Compound & Space group & Case & Method & Remark & Result & measured \\
\hline
FrKMnF5 & Pmmm & - & AK13 & - & maximum site-projected spin moment 3.787 μ_B & - \\
Ba$_6$NiCu & P-31c & - & HSE & without LO-TO splitting & top zone-centre optical mode 101 cm^-1 & - \\
Pb$_3$Hg$_2$ZnTe$_6$ & Cm & - & r²SCAN & - & mass per unit volume 7.128 g/cc; average nearest-neighbour interatomic distance 2.817 Å; lattice parameter along the a axis 22.35 Å; cell length b 4.490 Å; c 9.087 Å; angle between the a and c axes of the conventional cell 108.7 degrees & - \\
Ba$_2$Pd$_3$P$_3$ & Immm & - & HSE & - & density of states within about 0.4 eV of the Fermi energy 0.253 states/eV per atom & - \\
cubic monocalcium silicate perovskite & - & - & MACE-MPA-0 (machine-learned potential) & - & K$_0$ 225 GPa & bulk modulus = 246 GPa (perovskite, 298 K, extrapolated to zero pressure (unquenchable phase), K0' fixed at 4, XRD compression) \\
PtRhNiAl$_3$ & P4mm & -2.4% strain applied along the [110] axis & r2SCAN+rVV10 & - & V/N 13.0 A^3/atom & - \\
C$_{12}$H$_{12}$S$_4$ & P2$_1$/c & at a pressure of 6 GPa & r2SCAN+D3(BJ) & - & lattice parameter along the a axis 5.804 Å; cell length b 12.69 Å; c 12.46 Å; mass per unit volume 2.061 g/cc; average nearest-neighbour interatomic distance 1.233 Å; shortest H–neighbor distance in the first coordination shell 1.085 Å & - \\
IrAg$_6$ & I4/mmm & - & GGA-PBEsol & - & V/N 16.2 A^3/atom & - \\
L10-ordered FeAu & - & - & WC & - & calculated band gap 0.00 eV & - \\
Ca7As3O2 & I4/mmm & - & HISS & without LO-TO splitting & top zone-centre optical mode 401 cm^-1 & - \\
Hg$_3$STe$_2$ & P3m1 & - & PET-OMAD-S (machine-learned potential) & - & elastic constant C$_{44}$ 10.22 GPa; Poisson's ratio (Voigt–Reuss–Hill average) 0.378; polycrystalline longitudinal elastic wave velocity v$_l$ 2.757 km/s; aggregate shear-wave velocity V$_S$ 1.221 km/s; θ$_D$ from the mean sound velocity 129.9 K & - \\
SrY$_2$H$_8$ & P4/mmm & - & SevenNet-l3i5 (machine-learned potential) & without LO-TO splitting & top zone-centre optical mode 1450 cm^-1 & - \\
NbIr & Pmma & - & GGA-PBEsol & doubtful: two programs disagree under PBEsol & n(589 nm) 3.534 & - \\
Pt$_4$In$_3$Tl & Fmmm & - & r²SCAN & - & density of states within about 0.2 eV of the Fermi energy 0.371 states/eV per atom & - \\
Fe$_2$PdMn$_6$ & C2/m & under biaxial strain of -0.8% in the (001) plane & GGA-PBEsol & not the ground state; doubtful & distance from manganese to the furthest atom in its first coordination sphere 2.799 Å; out-of-plane strain ε$_⊥$ for the (001) orientation 0.695 % & - \\
LaMnGe & Pmmn & moments alternating up-down-up-down & GGA-PBEsol & - & V/N 21.0 A^3/atom & - \\
CoPt$_3$ & Pm-3m & under biaxial strain of +2% in the (110) plane & r²SCAN & doubtful: the run may have ended in a false, metastable or unconverged electronic or spin state & magnetic moment per atom 0.82 μ_B/atom & unstrained Co0.25Pt0.75 (Pm-3m): saturation moment per atom = 0.61 μB \\
diplatinum silicide (Pt$_2$Si) & P6$_3$/mmc & - & r²SCAN & - & E$_{form}$ -0.44 eV/atom & Pt2Si (I4/mmm): formation enthalpy = -213 kJ/mol (298 K) \\
barium zirconium oxide (BaZrO$_3$) & I4/mcm & - & WC & - & m$_e$* 0.48 m_0 & - \\
KCrS$_2$O$_8$ & P-3 & - & PBEsol+U & - & maximum site-projected spin moment 2.891 μ_B & - \\
PbCd3S4 & Cc & - & r²SCAN & - & V/N 26.4 A^3/atom & - \\
VNi5Cu2 & I4/mmm & - & LDA & - & density of states within about 0.2 eV of the Fermi energy 0.717 states/eV per atom & - \\
Ca$_3$Nb$_2$TiO$_9$ & P-3m1 & - & optB86b-vdW & - & density of states within about 0.4 eV of the Fermi energy 0.219 states/eV per atom & - \\
CuSnZn2O4 & P2/m & - & r²SCAN & - & ⟨d$_{NN}$⟩ (Cu site, 6-fold coordination) 2.730 Å & - \\
gamma′-trinickel aluminide & - & (001) plane strained biaxially by +2%, remaining dimensions unchanged & GGA-PBEsol & - & density of states within about 0.2 eV of the Fermi energy 0.914 states/eV per atom; ⟨v$_F$⟩ 2.334 10⁵ m/s; spin polarization near the Fermi level -42.14 %; maximum site-projected spin moment 0.269 μ_B; E$_{strained}$ − E$_{unstrained}$ 11.38 meV/atom; average in-plane stress (σ$_{xx}$ + σ$_{yy}$)/2 (tensile > 0) 7.930 GPa & unstrained Ni3Al (cubic Cu3Au type (L1_2), Pm-3m): ordered moment = 0.075 μB (for Ni, magnetisation) \\
Os$_4$Rh$_5$ & I4/mmm & - & AM05 & - & density of states within about 0.2 eV of the Fermi energy 0.825 states/eV per atom & - \\
Pb$_6$CdS$_7$ & I4/mmm & under biaxial strain of +0.5% in the (001) plane & AM05 & - & calculated minimum direct band gap 0.785 eV & - \\
TmZnSn & P6$_3$/mmc & - & HSE & - & density of states within about 0.2 eV of the Fermi energy 0.232 states/eV per atom; spin polarization near the Fermi level -21.49 %; maximum site-projected spin moment 1.047 μ_B & - \\
hafnium monosilicide (HfSi) & Cmmm & - & LAK & - & V/N 17.9 A^3/atom & HfSi (Pnma): volume = 16.97 Å³/atom (diffraction) \\
Sn$_3$SeS$_3$Te$_2$ & P3m1 & - & SCAN & - & density of states within about 0.2 eV of the Fermi energy 0.232 states/eV per atom & - \\
SnGePb$_4$ & P-3m1 & - & MS1 & - & density of states within about 0.4 eV of the Fermi energy 0.275 states/eV per atom & - \\
Ag4In3 & I4/mmm & - & MACE-MPA-0 (machine-learned potential) & - & elastic constant C$_{11}$ 58.93 GPa; elastic constant C$_{12}$ 62.51 GPa; elastic constant C$_{13}$ 55.71 GPa; elastic constant C$_{33}$ 99.13 GPa; elastic constant C$_{44}$ 23.43 GPa & - \\